| Crystal | Symmetry | System | Method | Result | observed |
|---|---|---|---|---|---|
| Ta2TiVC4 (tantalum titanium vanadium carbide) | C2/m, monoclinic | +1% uniaxial strain parallel to [010] | DFT-PBEsol | longest V–neighbour distance in the first coordination sphere 2.138 Å; average Poisson strain -0.230 % | - |
| WMoS2Se2 | P3m1 | +4.5% biaxial strain in the (0001) plane | SevenNet-l3i5+D3(BJ) (machine-learned potential) | energy difference ΔE with respect to the unstrained lattice 50.81 meV/atom; mean in-plane normal stress in the tension-positive convention 9.338 GPa | - |
| Si5Ge3 | P-43m, cubic | at a pressure of 0.5 GPa | hybrid DFT (HSE06) | calculated smallest direct gap 1.033 eV | - |
| VTaTe4 (vanadium tantalum telluride) | P2/m, monoclinic | at the lattice parameters of VPtTe4 | DFT-PBEsol | ⟨dNN⟩ 2.727 Å; average Ta-site bond length (6 nearest neighbors) 2.776 Å | - |
| Mg3BiH3 (magnesium bismuth hydride) | Pm-3m, cubic | - | TASK | calculated smallest direct gap 3.773 eV | - |
| ScAlO3 | R32 | +2.4% uniaxial strain along [0001] | DFT-PBE | energy difference ΔE with respect to the unstrained lattice 4.643 meV/atom; longitudinal stress in uniaxial tension (+) or compression (−) 6.219 GPa | - |
| W2Se3Te | P-3m1 | - | PBE+D3(BJ) | ΔHf -0.42 eV per atom | - |
| Pd (palladium) | Fm-3m, cubic | biaxially strained by -2% in the (001) plane | PW91 | average volume per atom 15.2 Å³/atom | unstrained Pd (Fm-3m): volume = 14.75 Å³/atom (diffraction) |
| AlGa2N3 | Cc | -1.5% uniaxial strain along [100] | DFT-PBEsol | average volume per atom 11.0 Å³/atom | - |
| VSnSe4 (vanadium tin selenide) | - | freestanding sheet, -1% uniaxial strain along the shortest lattice vector | DFT (LDA) | total magnetic moment per atom 0.00 μ_B/atom | - |
| GeSi7 | P-4m2, tetragonal | biaxially strained by -2% in the (001) plane | DFT-PBE | a-axis lattice constant 3.819 Å; length of lattice vector c 11.17 Å; crystallographic density Dx 2.744 g/cc; ⟨dNN⟩ 2.360 Å; shortest bond length from Si to its first coordination sphere 2.353 Å; longest Si–neighbour distance in the first coordination sphere 2.394 Å | - |
| Pb2TiSnO6 (lead titanium tin oxide) | Pmm2, orthorhombic | biaxially strained by +1.2% in the (001) plane | DFT-PBEsol | longest O–neighbour distance in the first coordination sphere 2.097 Å; strain along the (001) plane normal -1.349 % | - |